Calculated properties

Na2MnTeO6 in R3, spins alternating (10-11) planes
functional: TM
total magnetic moment per atom: 0.00 μ_B/atom

tungstenite (tungsten(IV) sulfide) in P6_3/mmc, #194
functional: LDA+SOC
theoretical minimum vertical band gap: 1.656 eV
experiment: smallest direct gap = 1.97 eV (roughly, as the A exciton's energy, at an unstated temperature, by spectroscopic ellipsometry, on exfoliated multilayer flakes)

RuCrBr6 in C2/m, #12
functional: r²SCAN+rVV10
total magnetic moment per atom: 0.64 μ_B/atom

TiBiO3 in R-3c
functional: PBEsol
average DOS within approximately ±0.2 eV of the Fermi level: 0.425 states/eV per atom

Pd2Mg2TeSeO12 in C2, #5
functional: r²SCAN+rVV10
formation enthalpy: -1.29 eV per atom

C7BrF4N in Pna2_1, #33, at 1 GPa
functional: r²SCAN+D3(BJ)
volume: 13.0 Å³/atom
experiment: C7BrF4N (Pna21) at ambient pressure: volume = 14.34 Å³/atom (180 K, diffraction)

HfBi2PbO6 in R3, #146
functional: MACE-MPA-0 (machine-learned potential)
lowest Γ-point phonon frequency excluding acoustic modes (imaginary reported as negative): 59.41 cm^-1

Bi2ZnK2Rb2 in R-3m, #166, on the lattice of Cs2K2ZnBi2
functional: PBEsol
elastic stiffness c33: 27.28 GPa
elastic stiffness c44: 2.10 GPa
Poisson's ratio (Hill): 0.296
polycrystalline longitudinal elastic wave velocity v_l: 2.071 km/s
transverse sound velocity v_t of the polycrystalline aggregate: 1.115 km/s
θ_D from elastic constants: 102.4 K

Ag2Ge4O9 in Pca21
functional: SevenNet-0 (machine-learned potential)
formation enthalpy: -1.29 eV per atom

CoNi5 in P2/m, +1.5% biaxial strain in the (100) plane, other dimensions held
functional: SOGGA11
theoretical electronic band gap: 0.00 eV

Zn4CdS2Se3 in R3m, #160
functional: PBEsol
formation enthalpy: -0.68 eV per atom

β-Cu2BaS2, +1.5% uniaxial strain along [110]
functional: PBEsol
volume: 18.6 Å³/atom
experiment: unstrained Cu2BaS2 (Pnma): volume = 19.67 Å³/atom (diffraction)

PtCo2TiSi5 in P3m1, #156
functional: LDA
average DOS within approximately ±0.2 eV of the Fermi level: 0.455 states/eV per atom

ZrHf4Se8Te2 in P3m1, #156
functional: TM
average DOS within approximately ±0.4 eV of the Fermi level: 0.188 states/eV per atom

Fe3Ge in Pm-3m, -1% uniaxial strain along [001]
functional: PBEsol+SOC
total magnetic moment per atom: 1.56 μ_B/atom
experiment: unstrained Fe3Ge (cubic, Pm-3m): saturation moment per atom = 1.65 μB

Al3MnNi2Y3 in P-62m, #189, spins up-up-down
functional: GAM
largest local magnetic moment (spin contribution): 3.363 μB